We ran r²SCAN+U on Ba3Ni2O4(PO4)2 in No. 12 and found that its volume is 14.1 Å³/atom.
When TlCl (Pm-3m) is measured, the volume is 29.68 Å³/atom (diffraction). When TlCl in Immm is calculated with r²SCAN+rVV10, the volume is 28.5 Å³/atom.
When Ni2FeOF5 in No. 113 is calculated with r²SCAN+U, the volume is 11.1 Å³/atom.
We ran r2SCAN on CrSbSe3 in Pnma and found that its volume is 24.3 Å³/atom.
When BaWON2 in No. 36 is calculated with r2SCAN, the volume is 16.0 Å³/atom.
We ran PBE on TcMnGa2 in No. 225 and found that its volume is 14.1 Å³/atom.
We ran r2SCAN on hexagonal barium zirconium selenide and found that its volume is 29.0 Å³/atom.
We ran r²SCAN+rVV10 on CdPoO3 in No. 62 and found that its volume is 14.1 Å³/atom.
We ran optB86b-vdW on RbAuI4 in P21/c and found that its volume is 40.2 Å³/atom.
When LiZnBO3 in No. 8 is calculated with HSE06, the volume is 10.4 Å³/atom.
When LuCu3S3 in No. 148 is calculated with r2SCAN, the volume is 17.0 Å³/atom.
When KMg2NiH8 in No. 164 is calculated with r2SCAN, the volume is 11.0 Å³/atom.
We ran r²SCAN+rVV10 on Na2SrBi2O5 in No. 5 and found that its volume is 15.7 Å³/atom.
When Li2Ba2Y3H12 in No. 107 is calculated with r2SCAN, the volume is 12.2 Å³/atom.
Experiment gives BaF2 (Fm-3m) a volume of 19.86 Å³/atom (diffraction). We ran PBE on BaF2 (barium fluoride) in No. 157 and found that its volume is 19.3 Å³/atom.
In the lab, YCuS2 (Pnma) shows a volume of 21.06 Å³/atom (diffraction). When YCuS2 in Pnma is calculated with r2SCAN, the volume is 20.7 Å³/atom.
When TmPd2Si2 in No. 139 is calculated with PBE, the volume is 16.9 Å³/atom.
When Zr3O4SeS in No. 99 is calculated with r²SCAN+D4, the volume is 13.9 Å³/atom.
When Tm6C2O5 in No. 166 is calculated with r2SCAN, the volume is 13.8 Å³/atom.
When Zr6RuSn2 in No. 189 is calculated with r2SCAN, the volume is 21.9 Å³/atom.
When PbMn2O4 in P21/m is calculated with r²SCAN+U+rVV10, the volume is 13.4 Å³/atom.
When Sc2O2ClF in Pmmn is calculated with HSE06+D3, the volume is 14.6 Å³/atom.
We ran HSE06+D3 on Bi2PtO2Se2 in No. 71 and found that its volume is 18.6 Å³/atom.
When ScVRe in No. 74 (spin-restricted) is calculated with r2SCAN, the volume is 16.7 Å³/atom.
When LaMoRu4Ge3 in I4mm is calculated with r2SCAN, the volume is 16.7 Å³/atom.
When Mg4O(SO4)3 in No. 215 is calculated with r2SCAN, the volume is 23.7 Å³/atom.
We ran r2SCAN on Li2Fe2OSe3 in No. 5 and found that its volume is 19.2 Å³/atom.
We ran PBE on Cs2AgMnCl6 in No. 139 and found that its volume is 29.6 Å³/atom.
We ran r2SCAN on La3Pd4Si4 in No. 71 and found that its volume is 20.5 Å³/atom.
We ran r2SCAN on Ba2(NH2)2S in No. 12 and found that its volume is 17.6 Å³/atom.
Measurements on HgAl2Se4 (I-4) find a volume of 24.99 Å³/atom (diffraction). When defect chalcopyrite HgAl2Se4 is calculated with HSEsol, the volume is 25.1 Å³/atom.
When BaSrTe4 in I422 is calculated with r²SCAN+rVV10, the volume is 36.6 Å³/atom.